Simulation summary

At the PBEsol+D3(BJ) level, Rb<sub>2</sub>SSe<sub>2</sub> (Cmc2<sub>1</sub>, orthorhombic) shows a calculated energy gap of 0.9 eV. At the DFT-PBEsol level, a (110) slab of LaN<sub>2</sub> (Fm-3m, cubic) (4.1 Å thin film) shows a calculated energy gap of 0.0 eV. At the DFT-HSE06 level, W2OsTe4 (P-1) shows a calculated energy gap of 0.8 eV. According to BEEF-vdW, a (100) slab of SnLaSe (P4/nmm, tetragonal) (12.5 Å thin film) has a calculated energy gap of 0.0 eV. At the optB88-vdW level, a 2D slab of LaHCl<sub>2</sub> (R3m, rhombohedral) (layer count 2) shows a calculated energy gap of 4.2 eV. At the HLE17 level, caesium auride oxide (Cs<sub>3</sub>AuO) (P6<sub>3</sub>/mmc, hexagonal) shows a calculated energy gap of 2.2 eV. At the DFT (LDA) level, a 2D slab of stannous iodide (SnI<sub>2</sub>) (C2/m, monoclinic) (layer count 2) shows a calculated energy gap of 1.9 eV. In experiments on SnI2 (C2/m), the optical gap is 2.57 eV (the direct exciton band, at 13 K, by polarised reflectivity, on a single crystal). At the DFT-HSE06 level, a (001) slab of AlBiO<sub>3</sub> (ca. 10 Å thick, in the ordered crystal's own setting, outermost Bi sites occupied by Ga) shows a calculated energy gap of 2.9 eV.